- Au1 Cu1 In2 O4 (P-6m2, #187): DFT (PBEsol) V/N 14.2 Å3/atom
- Mn3Pb (Pm-3m): HISS (remark: not the ground state) V/N 20.8 Å3/atom
- Ba1 Ga1 Pd1 (P4/nmm, #129): DFT (PBEsol) V/N 26.9 Å3/atom
- Cd1 Cs3 H5 (I4/mcm, #140): mBEEF V/N 27.1 Å3/atom
- pyrochlore scandium pyrosilicate (Fd-3m, #227): HSE06 hybrid DFT V/N 9.1 Å3/atom [expt.: Sc2Si2O7 (C2/m): volume 11.47 Å³/atom (diffraction)]
- Mg1 Pt1 (P4/mmm, #123): DFT-LDA V/N 14.9 Å3/atom
- Au1 Cu2 Pd1 (R3m, #160): DFT (PBEsol) V/N 13.8 Å3/atom
- As2 La1 Ni1 Pd1 (I-4m2, #119), +1% biaxial strain in the (110) plane: DFT (PBEsol) V/N 18.1 Å3/atom
- In1 Li2 (I4/mmm, #139): r2SCAN meta-GGA V/N 18.3 Å3/atom
- Co2 Ge1 Sn2 (P-3m1, #164): rMS-RPBEl V/N 16.2 Å3/atom
- L12 FePd3 (Pm-3m), at 2.5 GPa: MS-PBEl V/N 14.1 Å3/atom
- Al1 Se1 Te3 Tl1 Zn1 (P1, #1): AM05 V/N 30.8 Å3/atom
- Au1 Li1 (Pmma, #51): HSE12 V/N 15.2 Å3/atom
- Y3Al (Pm-3m): AM05 V/N 26.4 Å3/atom
- orthorhombic NiGe (Pnma): MACE-MPA-0 (machine-learned potential) V/N 13.7 Å3/atom [expt.: volume 13.40 Å³/atom (diffraction)]
- TaN2F4 (P-1), -1.5% uniaxial strain along [001]: rVV10 (remark: doubtful: a label or description may not fit the structure that was computed) V/N 16.6 Å3/atom
- Mg1 Nb1 Ni1 Zn1 (F-43m, #216): r2SCAN meta-GGA V/N 14.9 Å3/atom
- Co1 Mo1 N2 (P6_3mc, #186): DFT-LDA V/N 9.5 Å3/atom
- Li2RuIn (F-43m): BEEF-vdW V/N 15.9 Å3/atom
- Ba1 O8 Pd1 V2 (P-3, #147), +1% biaxial strain in the (11-20) plane: DFT (PBEsol) V/N 14.2 Å3/atom
- Au3 Te4 V1 (P-43m, #215): DFT (PBEsol) V/N 29.3 Å3/atom
- Cu2 Ga6 La1 Y1 (Amm2, #38): DFT (PBEsol) V/N 17.9 Å3/atom
- Sr3S2Se (P-3m1): DFT (PBEsol) V/N 27.6 Å3/atom
- Cu4 Sn1 (I4/m, #87), -0.8% biaxial strain in the (001) plane: HSE06 hybrid DFT V/N 13.8 Å3/atom